[LDA] Pt (Fm-3m): elastic constant C44 = 96.63 GPa; vs measured: C44 = 76.5 GPa (fcc)
[PET-MAD-S 1.6 (machine-learned potential)] InGa2AsSb2 (No. 119): elastic constant C44 = 35.53 GPa
[PET-OMat-S (machine-learned potential)] SrRuNO2 (No. 123): elastic constant C44 = 77.90 GPa, VRH Poisson's ratio = 0.297, isotropic aggregate VP = 6.603 km s⁻¹, vt (polycrystal) = 3.549 km s⁻¹, Debye temperature from elastic constants = 509.3 K
[MACE-MPA-0 (machine-learned potential)] YScGaN3 (No. 156): elastic constant C44 = 74.55 GPa, VRH Poisson's ratio = 0.303, isotropic aggregate VP = 6.930 km s⁻¹, vt (polycrystal) = 3.684 km s⁻¹, Debye temperature from elastic constants = 536.9 K
[MACE-MPA-0 (machine-learned potential)] K2PtH4 (No. 139): elastic constant C44 = 8.40 GPa, VRH Poisson's ratio = 0.305, isotropic aggregate VP = 3.050 km s⁻¹, vt (polycrystal) = 1.614 km s⁻¹, Debye temperature from elastic constants = 202.3 K
[Stillinger-Weber (force field)] Cd2HgSe3 (No. 156): elastic constant C44 = 24.11 GPa, VRH Poisson's ratio = 0.284, isotropic aggregate VP = 3.664 km s⁻¹, vt (polycrystal) = 2.011 km s⁻¹, Debye temperature from elastic constants = 220.2 K
[PET-OMat-S (machine-learned potential)] PbLaFe2O6 (No. 155): elastic constant C44 = 57.61 GPa, VRH Poisson's ratio = 0.298, isotropic aggregate VP = 5.470 km s⁻¹, vt (polycrystal) = 2.933 km s⁻¹, Debye temperature from elastic constants = 421.1 K
[PET-OMat-S (machine-learned potential)] TaMoCo6 (P4/mmm): elastic constant C44 = 161.8 GPa, VRH Poisson's ratio = 0.270, isotropic aggregate VP = 5.858 km s⁻¹, vt (polycrystal) = 3.288 km s⁻¹, Debye temperature from elastic constants = 479.1 K
[PET-OMat-S (machine-learned potential)] W7Ru (P-4m2): elastic constant C44 = 81.70 GPa, VRH Poisson's ratio = 0.327, isotropic aggregate VP = 4.876 km s⁻¹, vt (polycrystal) = 2.474 km s⁻¹, Debye temperature from elastic constants = 326.5 K
[MACE-MPA-0+D3(BJ) (machine-learned potential)] Bi3Sb5 (No. 160): elastic constant C44 = 11.66 GPa, VRH Poisson's ratio = 0.336, isotropic aggregate VP = 2.363 km s⁻¹, vt (polycrystal) = 1.174 km s⁻¹, Debye temperature from elastic constants = 123.8 K
[SevenNet-0 (machine-learned potential)] ordered InP0.5As0.5 (No. 160): elastic constant C44 = 19.97 GPa, VRH Poisson's ratio = 0.305, empirical Vickers hardness estimate = 3.358 GPa, isotropic aggregate VP = 3.986 km s⁻¹, vt (polycrystal) = 2.111 km s⁻¹, Debye temperature from elastic constants = 231.6 K
[SevenNet-l3i5 (machine-learned potential)] MgZnHf2O6 (No. 146): elastic constant C44 = 35.20 GPa, VRH Poisson's ratio = 0.347, isotropic aggregate VP = 5.200 km s⁻¹, vt (polycrystal) = 2.518 km s⁻¹, Debye temperature from elastic constants = 369.6 K
[SevenNet-l3i5 (machine-learned potential)] ordered AlAs0.5Sb0.5 (No. 156): elastic constant C44 = 20.44 GPa, VRH Poisson's ratio = 0.313, empirical Vickers hardness estimate = 3.502 GPa, isotropic aggregate VP = 4.697 km s⁻¹, vt (polycrystal) = 2.451 km s⁻¹, Debye temperature from elastic constants = 272.3 K
[PET-OMat-S (machine-learned potential)] PdMnSbBi (P3m1): elastic constant C44 = 30.64 GPa
[PBE] Pd: elastic constant C44 = 70.72 GPa, VRH Poisson's ratio = 0.374, isotropic aggregate VP = 4.483 km s⁻¹, vt (polycrystal) = 2.010 km s⁻¹, Debye temperature from elastic constants = 271.9 K; vs measured: C44 = 71.37 GPa (single crystal, 293 K, ultrasonic), Poisson's ratio = 0.39 (296 K, annealed), longitudinal speed of sound = 4.68 km/s (polycrystal), transverse speed of sound = 2.005 km/s (cubic, 0 K), Debye temperature = 274 K (bulk value)
[PET-OMat-S (machine-learned potential)] L10 PdNi (No. 123): elastic constant C44 = 102.8 GPa, VRH Poisson's ratio = 0.333, isotropic aggregate VP = 5.028 km s⁻¹, vt (polycrystal) = 2.514 km s⁻¹, Debye temperature from elastic constants = 355.6 K
[GFN1-xTB (tight binding)] CuAu-type In0.5Ga0.5P: elastic constant C44 = 42.25 GPa, VRH Poisson's ratio = 0.305, empirical Vickers hardness estimate = 4.873 GPa, isotropic aggregate VP = 5.206 km s⁻¹, vt (polycrystal) = 2.755 km s⁻¹, Debye temperature from elastic constants = 317.6 K
[PET-MAD-S 1.6 (machine-learned potential)] Hf (P6/mmm): elastic constant C44 = 58.04 GPa, VRH Poisson's ratio = 0.211, isotropic aggregate VP = 3.653 km s⁻¹, vt (polycrystal) = 2.211 km s⁻¹, Debye temperature from elastic constants = 259.6 K; vs measured: Hf (P63/mmc): Poisson's ratio = 0.29 (298 K), longitudinal speed of sound = 3840 m/s, or 3.84 km/s (polycrystal); Hf (hcp, P63/mmc): transverse speed of sound = 2000 m/s; Hf (phase not stated): Debye temperature = 252 K (low temperature limit)
[SevenNet-0 (machine-learned potential)] Ti3Pt3GeSi2 (No. 174): elastic constant C44 = 24.86 GPa
[PET-OMAD-S (machine-learned potential)] TaCu (No. 123): elastic constant C44 = 98.70 GPa, VRH Poisson's ratio = 0.338, isotropic aggregate VP = 4.323 km s⁻¹, vt (polycrystal) = 2.138 km s⁻¹, Debye temperature from elastic constants = 293.1 K
[PBE] HgTe (No. 154): elastic constant C44 = 11.54 GPa, isotropic aggregate VP = 1.601 km s⁻¹, vt (polycrystal) = 0.970 km s⁻¹, Debye temperature from elastic constants = 98.72 K; vs measured: HgTe (F-43m): longitudinal speed of sound = 2.76 km/s (298 K); HgTe (sphalerite, F-43m): Debye temperature = 144 K (0 K)
[MACE-MPA-0 (machine-learned potential)] GeSi3C3Sn (P3m1) (remark: doubtful: it relaxed to a cell whose proportions differ from the given one's by over 8%): elastic constant C44 = 38.98 GPa, VRH Poisson's ratio = 0.330, isotropic aggregate VP = 6.257 km s⁻¹, vt (polycrystal) = 3.150 km s⁻¹, Debye temperature from elastic constants = 433.6 K
[PBE+D3(BJ)] CaSi2 (No. 191), fixed BaSi2 cell: elastic constant C44 = 7.55 GPa
[GFN1-xTB (tight binding)] In3Ga3P5As (P3m1): elastic constant C44 = 20.88 GPa
[PET-OMat-S (machine-learned potential)] CdBe4Se5 (No. 119): elastic constant C44 = 44.71 GPa, VRH Poisson's ratio = 0.253, isotropic aggregate VP = 5.031 km s⁻¹, vt (polycrystal) = 2.894 km s⁻¹, Debye temperature from elastic constants = 355.6 K
[EAM (force field)] AuAgCu2 (No. 123): elastic constant C44 = 61.68 GPa, VRH Poisson's ratio = 0.396, isotropic aggregate VP = 3.646 km s⁻¹, vt (polycrystal) = 1.514 km s⁻¹, Debye temperature from elastic constants = 208.7 K
[PET-OMat-S (machine-learned potential)] Al3PAsSb (No. 156): elastic constant C44 = 31.60 GPa
[PET-OMAD-S (machine-learned potential)] Mg6LuHf (No. 187): elastic constant C44 = 24.78 GPa
[LDA] RbN3 (P4/mmm): elastic constant C44 = -3.07 GPa
[GFN1-xTB (tight binding)] In5Al2P4As3 (R3m): elastic constant C44 = 16.66 GPa
[Stillinger-Weber (force field)] Hg8S7Se (P3m1): elastic constant C44 = 21.13 GPa
[PET-MAD-S 1.6+D3(BJ) (machine-learned potential)] Hf3Si3N8 (No. 174): elastic constant C44 = 39.79 GPa, VRH Poisson's ratio = 0.351, isotropic aggregate VP = 5.609 km s⁻¹, vt (polycrystal) = 2.685 km s⁻¹, Debye temperature from elastic constants = 379.7 K